| Crystal | Symmetry | Case | Functional | Result | observed |
|---|---|---|---|---|---|
| defect chalcopyrite CdAl₂Te₄ | - | biaxially strained by +1.5% in the (001) plane | LDA | a 6.133 Å; cell length c 11.49 Å; density 5.201 g/cm3; ⟨d_NN⟩ 2.640 Å; smallest first-neighbour distance of aluminum 2.616 Å; longest Al–neighbour distance in the first coordination sphere 2.619 Å | unstrained CdAl2Te4 (defect chalcopyrite (uncertain), I-4): density 5.1 g/cm³; unstrained CdAl2Te4 (defect chalcopyrite, I-4): a = 6.011, c = 12.21 Å (298 K, structure uncertain) |
| Cd₂HgF₆ | Immm | biaxially strained by +2% in the (100) plane | LDA | a 3.695 Å; b-axis length 5.475 Å; cell length c 11.59 Å; density 7.643 g/cm3; ⟨d_NN⟩ 2.307 Å; smallest first-neighbour distance of cadmium 2.292 Å | - |
| HfZrN | Cmmm | - | PBEsol | a 7.467 Å; b-axis length 7.612 Å; cell length c 3.247 Å; density 10.21 g/cm3; ⟨d_NN⟩ 2.225 Å; smallest first-neighbour distance of nitrogen 2.210 Å | - |
| NbW₂MoS₈ | P6̄m2 | - | r2SCAN+rVV10 | a 3.211 Å; cell length c 24.76 Å; density 6.104 g/cm3; ⟨d_NN⟩ 2.422 Å | - |
| Ca3Mn2O7 | Cmcm | -2.4% biaxial strain in the (001) plane | PBEsol | a 18.50 Å; b-axis length 5.195 Å; cell length c 5.309 Å; density 4.455 g/cm3; ⟨d_NN⟩ 1.950 Å; smallest first-neighbour distance of manganese 1.843 Å | Ca3Mn2O7 (Cmcm): a = 19.37, b = 5.27, c = 5.27 Å (diffraction, on the paper's own axes) |
| ZnCr2O4 | I41/amd | +1.5% biaxial strain in the (001) plane | PBEsol | a 5.983 Å; cell length c 7.996 Å; density 5.415 g/cm3; ⟨d_NN⟩ 1.971 Å; smallest first-neighbour distance of chromium 1.981 Å; longest Cr–neighbour distance in the first coordination sphere 1.991 Å | unstrained ZnCr2O4 (Fd-3m): density 5.29 g/cm³ (298 K); unstrained ZnCr2O4 (I41/amd): a = 5.889, c = 8.317 Å (6.9 K, synchrotron X-ray powder diffraction) |
| W₄SeTe₇ | Pm | - | r2SCAN+D3(BJ) | a 6.207 Å; b-axis length 3.472 Å; cell length c 14.18 Å; density 9.282 g/cm3; ⟨d_NN⟩ 2.720 Å; angle between the a and c axes of the conventional cell 91.28 deg | - |
| Zr₄AlN₃ | P6₃/mmc | under 5 GPa pressure | PBEsol | a 3.192 Å; cell length c 24.65 Å; density 6.626 g/cm3; ⟨d_NN⟩ 2.328 Å; smallest first-neighbour distance of zirconium 2.232 Å; longest Zr–neighbour distance in the first coordination sphere 2.282 Å | - |
| SrCl₂ | Pnnm | - | PBEsol | a 6.615 Å; b-axis length 6.646 Å; cell length c 4.436 Å; density 2.700 g/cm3; ⟨d_NN⟩ 2.868 Å; d_min(Sr–any atom) 2.868 Å | SrCl2 (Fm-3m): density 3.054 g/cm³ (specific gravity) |
| ScGe₂SbTe₅ | P3m1 | biaxially strained by -3% in the (0001) plane | rev-vdW-DF2 | a 4.087 Å; cell length c 17.47 Å; density 6.240 g/cm3; ⟨d_NN⟩ 2.901 Å; smallest first-neighbour distance of antimony 2.948 Å; longest Sb–neighbour distance in the first coordination sphere 3.254 Å | - |
| SiC | P63mc | +1% biaxial strain in the (0001) plane | PBEsol | a 3.111 Å; cell length c 40.23 Å; density 3.159 g/cm3; ⟨d_NN⟩ 1.894 Å; smallest first-neighbour distance of silicon 1.891 Å; longest Si–neighbour distance in the first coordination sphere 1.902 Å | unstrained SiC (hexagonal or cubic): density 3.217 g/cm³ |
| TiO₂ | P3₂21 | - | PBE | a 5.749 Å; cell length c 6.317 Å; density 2.200 g/cm3; ⟨d_NN⟩ 1.819 Å | TiO2 (rutile, P42/mnm): density 4.2 g/cm³ (specific gravity) |
| InGa₃Al₂N₆ | Cm | biaxially strained by +1.5% in the (001) plane | PBE | a 17.15 Å; b-axis length 3.285 Å; cell length c 5.242 Å; density 5.197 g/cm3; ⟨d_NN⟩ 1.952 Å; smallest first-neighbour distance of indium 2.124 Å | - |
| BiFeO₂S | P4mm | - | PBE | a 3.814 Å; cell length c 5.671 Å; density 6.620 g/cm3; ⟨d_NN⟩ 2.131 Å; smallest first-neighbour distance of bismuth 2.371 Å; longest Bi–neighbour distance in the first coordination sphere 2.371 Å | - |
| WSeS | Cm | biaxially strained by +1% in the (001) plane | PBE+D3(BJ) | a 5.629 Å; b-axis length 9.743 Å; cell length c 6.482 Å; density 8.597 g/cm3; ⟨d_NN⟩ 2.454 Å; smallest first-neighbour distance of sulfur 2.407 Å | - |
| HfSnS2Se2 | P3m1 | -2.25% uniaxial strain along [11-20] | r2SCAN+D3(BJ) | a 3.708 Å; cell length c 12.31 Å; density 5.965 g/cm3; ⟨d_NN⟩ 2.588 Å; smallest first-neighbour distance of hafnium 2.535 Å; longest Hf–neighbour distance in the first coordination sphere 2.678 Å | - |
| HfTi3N4 | C2/m | -2% biaxial strain in the (100) plane | r2SCAN | a 10.23 Å; b-axis length 2.996 Å; cell length c 5.204 Å; density 7.983 g/cm3; ⟨d_NN⟩ 2.104 Å; smallest first-neighbour distance of nitrogen 2.077 Å | - |
| WMoS₂Se₂ | Cm | biaxially strained by -0.5% in the (100) plane | PBE+D3(BJ) | a 25.52 Å; b-axis length 3.197 Å; cell length c 5.533 Å; density 7.552 g/cm3; ⟨d_NN⟩ 2.443 Å; smallest first-neighbour distance of molybdenum 2.401 Å | - |
| Cd₄HfSnO₈ | P2/m | biaxially strained by -1% in the (010) plane | PBE | a 5.554 Å; b-axis length 3.261 Å; cell length c 10.19 Å; density 7.871 g/cm3; ⟨d_NN⟩ 2.144 Å; smallest first-neighbour distance of cadmium 2.246 Å | - |
| Li2Cr3TeO8 | P63mc | - | PBE+U | a 6.003 Å; cell length c 9.748 Å | - |
| SnGeS₂ | Pmn2₁ | - | rev-vdW-DF2 | a 3.851 Å; b-axis length 10.89 Å; cell length c 4.323 Å; density 4.678 g/cm3; ⟨d_NN⟩ 2.556 Å; smallest first-neighbour distance of tin 2.661 Å | - |
| Ta₂W₃MoC₆ | Cm | - | PBEsol | a 5.883 Å; b-axis length 5.677 Å; cell length c 7.768 Å; density 14.10 g/cm3; ⟨d_NN⟩ 2.196 Å; angle between the a and c axes of the conventional cell 100.9 deg | - |
| δ-NbN | - | under 9 GPa pressure | PBEsol | a 4.345 Å; density 8.660 g/cm3; ⟨d_NN⟩ 2.172 Å; ⟨d_NN⟩ (Nb site, 6-fold coordination) 2.172 Å | NbN (NaCl type (B1), Fm-3m) at ambient pressure: a = 4.41 Å; NbN (cubic, Fm-3m) at ambient pressure: density 8.36 g/cm³ (theoretical density) |
| RuCoNiSi₆ | Imm2 | - | PBE | a 3.812 Å; b-axis length 5.595 Å; cell length c 11.58 Å; density 5.205 g/cm3; ⟨d_NN⟩ 2.339 Å; smallest first-neighbour distance of silicon 2.320 Å | - |